As measured, Ca2InSbO6 (P21/c) has a band gap of 4.5 eV (powder, diffuse reflectance). With DFT-r2SCAN, we obtain for double perovskite Ca$_2$InSbO$_6$ a calculated E$_{gap}$ of 3.16 eV.
With r2SCAN+U+rVV10, we obtain for trigonal TlCaMoCl$_6$ (P$\bar{3}$1c) an electron DOS effective mass of 5.7 m0, a conduction-band effective DOS at 300 K of 3.4e+20 cm⁻³, an energy separation to the next conduction band of the same spin of 0.07 eV, a m$_h$* of 6.3 m0, a DOS effective mass m*$_{DOS}$ (holes) of 7.3 m0 and an effective density of states at the valence band edge at 300 K of 5e+20 cm⁻³.
Calculations on rhombohedral Ca$_3$Pd$_8$Au (R3m) with DFT-r2SCAN yield a density of states at the Fermi level with spin-orbit coupling of 0.60 per eV per atom.
Calculations on InTi4Te8 (R-3m) with r2SCAN+rVV10 yield a g(E$_F$) of 0.45 per eV per atom.
Calculations on LuUCu4Si4 (P4/mmm) with DFT-r2SCAN yield a ΔH$_f$ of -0.51 eV/atom.
With DFT-r2SCAN, we obtain for monoclinic TlLa$_2$ScO$_6$ (P2$_1$/c) an electric field gradient V$_{zz}$ at Sc of 0.95 ×10²¹ V/m², a Sc-site field-gradient asymmetry parameter of 0.98, a Sc NQCC (absolute value) of 5.07 MHz and a highest nuclear quadrupole resonance frequency of scandium of 0.974 MHz.
With DFT-r2SCAN, we obtain for orthorhombic La$_2$Pt$_3$Zn$_5$ (Ibam) a plasma energy of 2.89 eV, a Fermi velocity v$_F$ (rms) of 3.79 ×10⁵ m/s, a resistivity–mean free path product (ρλ) of 24.2 ×10⁻¹⁶ Ω m², a minimum plasma frequency of 2.39 eV, a maximum plasma frequency of 3.20 eV and a product of resistivity and electron mean free path along the most favourable axis of 18.5 ×10⁻¹⁶ Ω m².
Calculations on SrYRh6B4 (Pmmm) with DFT-r2SCAN yield a net magnetization of 0.02 μB/atom.
With r2SCAN+rVV10, we obtain for trigonal Sn$_2$Se$_3$ (P$\bar{3}$m1) a L* of 67, an a* coordinate in CIELAB color space of -6, a b* of -2 and a chroma in the CIE L*a*b* colour space of 7.
With DFT-r2SCAN, we obtain for cubic La$_4$Pd$_{12}$Al (Im$\bar{3}$m) a ΔH$_f$ of -0.88 eV/atom.
With DFT-r2SCAN, we obtain for orthorhombic Hf$_4$Fe$_3$Rh (Pmmm) a stiffness coefficient c$_{44}$ of 104 GPa, a stiffness coefficient c$_{55}$ of 63.8 GPa and a stiffness coefficient c$_{66}$ of 62.5 GPa.
With DFT-r2SCAN, we obtain for orthorhombic LaRh$_2$Cu$_2$B (Cmm2) a hyperbolic bandwidth of 0.00 eV and a ⟨ε$_2$^inter⟩ (800–2500 nm) of 40.
Calculations on tetragonal In$_2$Bi (I4/mmm) with r2SCAN+rVV10 yield a ΔH$_f$ of 0.06 eV/atom.
With r2SCAN+rVV10, we obtain for monoclinic Tl$_3$GdS$_3$ (P2$_1$/m) an E(VB) − E(VB−1) in the spin channel of the valence-band maximum of 0.16 eV.
Calculations on orthorhombic C$_7$H$_6$BNO$_2$ (Fdd2) with r2SCAN+rVV10 yield an energy above the convex hull of 327 meV atom⁻¹, a crystal binding energy relative to isolated atoms of 5.28 eV/atom and a calculated density of 1.51 g/cm³.
With DFT-r2SCAN, we obtain for cubic CsPo$_2$O$_6$ (Fd$\bar{3}$m) a modulus of rigidity (G) of 58.2 GPa, a Young's modulus of 144 GPa, a Poisson's ratio of 0.23, a calculated density of 6.58 g/cm³, a hydrostatic bulk modulus of 89.7 GPa and an elastic anisotropy index Aᵁ of 0.06.
With DFT-r2SCAN, we obtain for monoclinic Ba$_2$EuNbO$_6$ (C2/c) an effective density of states at the valence band edge at 300 K of 2.2e+20 cm⁻³, an E(VB) − E(VB−1) in the spin channel of the valence-band maximum of 0.00 eV and a splitting between the highest spin-up and highest spin-down valence states of 0.72 eV.
With DFT-r2SCAN, we obtain for Ti2GaC (R3m) a real part of the dielectric function at 633 nm of 5.1 and an imaginary permittivity ε″ at 633 nm of 18.
Calculations on orthorhombic SrLaPdPt (Amm2) with DFT-r2SCAN yield an electric field gradient V$_{zz}$ at Sr of -1.49 ×10²¹ V/m², a Sr-site field-gradient asymmetry parameter of 0.89, a Sr NQCC (absolute value) of 11.0 MHz, a highest nuclear quadrupole resonance frequency of strontium of 1.70 MHz, an electric field gradient V$_{zz}$ at La of 5.99 ×10²¹ V/m² and a La-site field-gradient asymmetry parameter of 0.39.
With DFT-r2SCAN, we obtain for Ca2Ag5Ga2 (P4/mmm) an Im ε$_{inter}$ at ħω = 3 eV of 4.5 and an Im ε$_{inter}$ at ħω = 5 eV of 4.0.
Calculations on AgAu2Zn6 (C2/m) with DFT-r2SCAN yield a distance between nearest zinc atoms of 2.63 angstrom, a d$_{NN}$(Au–Zn) of 2.64 angstrom and a d$_{NN}$(Ag–Zn) of 2.65 angstrom.
Calculations on Mg3Ga2Br8 (C2/m) with r2SCAN+rVV10 shifted to the HSE06 gap yield a long-wavelength index of refraction of 1.95, an electronic dielectric constant of 3.80, an index of refraction at 589 nm of 2.01, a Δn(λ → ∞) of 0.054, a double refraction for 589 nm light of 0.063 and an Abbe value of 21.
Calculations on cubic Rb$_2$KAlF$_6$ (Fm$\bar{3}$m) with r2SCAN shifted to the HSE06 gap yield a long-wavelength index of refraction of 1.41, an electronic dielectric constant of 2.00, an index of refraction at 589 nm of 1.42, an Abbe value of 120, an optical absorption edge at 1 μm⁻¹ (direct transitions only) of 9.36 eV and a calculated blueshift of the absorption onset from the bandgap of 0.45 eV.
Calculations on tetragonal LaPt$_3$As (P4/nmm) with DFT-r2SCAN yield an Im ε$_{inter}$ at ħω = 0.5 eV of 41, an Im ε$_{inter}$ at ħω = 0.75 eV of 35, an Im ε$_{inter}$ at ħω = 1 eV of 36, an Im ε$_{inter}$ at ħω = 1.25 eV of 33, an Im ε$_{inter}$ at ħω = 1.5 eV of 27 and an Im ε$_{inter}$ at ħω = 2 eV of 17.